First-principles data

thallium niobium oxide (TlNbO$_{4}$) (space group I4$_{1}$md, tetragonal)
functional: r2SCAN+rVV10
calculated E$_{g}$: 2.13 eV

scandium vanadium antimonide (ScV$_{2}$Sb) (space group Fm$\bar{3}$m, cubic)
functional: DFT (r2SCAN)
net magnetic moment μ: 0.00 Bohr magnetons per atom

calcium manganese oxide (Ca$_{4}$Mn$_{3}$O$_{9}$) (space group Cm, monoclinic)
functional: DFT (r2SCAN)
heat of formation: -2.67 eV per atom

Ag$_{2}$TeS$_{4}$ (space group C2, monoclinic)
functional: DFT-PBE
calculated E$_{g}$: 1.74 eV

BaFe2S3 (space group Cmcm)
functional: DFT (r2SCAN)
theoretical density: 4.23 g/cm3
crystal binding energy relative to isolated atoms: 4.61 eV per atom

hafnium niobium telluride (HfNbTe) (space group P4/nmm, tetragonal)
functional: r2SCAN+rVV10
exfoliation energy per unit area: 28.6 meV Å⁻²

potassium tantalum fluoride (KTaF$_{6}$) (space group R$\bar{3}$, rhombohedral)
functional: hybrid DFT (HSE06)
cell volume per atom: 16.7 Å^3/atom

Dy-Tl compound Dy$_{2}$Tl (space group P6$_{3}$/mmc, hexagonal)
functional: DFT-PBE
remark: 4f moments left out
maximum atomic magnetic moment μ$_{max}$: 0.17 μB
magnetisation μ$_{0M}$: 0.07 T
magnitude of the spin polarisation P at the Fermi energy: 38 %
energy of the lowest non-ferromagnetic order relative to the ferromagnetic state: 4 meV per magnetic atom

nickel oxide (NiO) (space group P6$_{3}$/mmc, hexagonal)
functional: r2SCAN+U
calculated lowest direct bandgap: 3.47 eV
expt.: NiO (R-3m): band gap 4.0 eV (powder, O K-edge x-ray emission and absorption)

YPdIn2 (space group Cmcm)
functional: DFT (r2SCAN)
heat of formation: -0.76 eV per atom

iron telluride (FeTe) (space group I$\bar{4}$m2, tetragonal)
functional: r2SCAN+rVV10
heat of formation: 0.09 eV per atom

barium platinum fluoride (BaPtF$_{6}$) (space group R$\bar{3}$, rhombohedral)
functional: HSEsol
net magnetic moment μ: 0.00 Bohr magnetons per atom

Ta-Re-Pt compound Ta$_{4}$Re$_{3}$Pt (space group Im$\bar{3}$m, cubic)
functional: DFT-PBE
net magnetic moment μ: 0.00 Bohr magnetons per atom

perovskite CsCaCl$_{3}$
functional: hybrid DFT (HSE06)
heat of formation: -2.45 eV per atom

lanthanum osmium carbide (La$_{2}$OsC$_{2}$) (space group Pnma, orthorhombic)
functional: DFT (r2SCAN)
theoretical density: 8.67 g/cm3
crystal binding energy relative to isolated atoms: 6.58 eV per atom
electronic density of states at the Fermi level N(E$_{F}$): 0.47 per eV per atom

Fe$_{6}$GeSi (space group P4/mmm, tetragonal)
functional: DFT (r2SCAN)
cell volume per atom: 11.0 Å^3/atom

potassium sodium osmium oxide (K$_{2}$NaOsO$_{6}$) (space group Fm$\bar{3}$m, cubic)
functional: DFT-PBE
maximum atomic magnetic moment μ$_{max}$: 0.16 μB
magnetisation μ$_{0M}$: 0.08 T
magnitude of the spin polarisation P at the Fermi energy: 100 %
energy of the lowest non-ferromagnetic order relative to the ferromagnetic state: 9 meV per magnetic atom

thallium copper thorium selenide (TlCuThSe$_{3}$) (space group Cmcm, orthorhombic)
functional: hybrid DFT (HSE06)
net magnetic moment μ: 0.00 Bohr magnetons per atom

sodium manganese oxide (NaMn$_{2}$O$_{4}$) (space group C2/m, monoclinic)
functional: r2SCAN+U
cell volume per atom: 10.1 Å^3/atom

lead iron oxide (PbFeO$_{3}$) (space group P4mm, tetragonal)
functional: r2SCAN+U
maximum atomic magnetic moment μ$_{max}$: 3.75 μB
magnetisation μ$_{0M}$: 0.10 T
magnitude of the spin polarisation P at the Fermi energy: 22 %
energy of the lowest non-ferromagnetic order relative to the ferromagnetic state: -15.1 meV per magnetic atom
expt.: PbFeO3 (charge-ordered orthorhombic perovskite superstructure, Cmcm): ordered moment 3.8 μB (for Fe, 2 K, neutron powder diffraction)

lead oxide (PbO$_{2}$) (space group Pnma, orthorhombic)
functional: DFT (r2SCAN)
calculated lowest direct bandgap: 0.26 eV

CrAlGe (space group Fdd2)
functional: DFT (r2SCAN)
bulk modulus B: 85 GPa

LaCoPO (space group P4/nmm, tetragonal), double counting: fixed, kelvin: 600
functional: PBEsol+DMFT at 600 K with a fixed double counting
minimum of the magnetic-ion character at the VBM and at the CBM (DMFT, 0 if gapless or if the gap is set by a wide band): 0.0 %

LaSeBr (space group P-62m)
functional: DFT-PBE
heat of formation: -1.93 eV per atom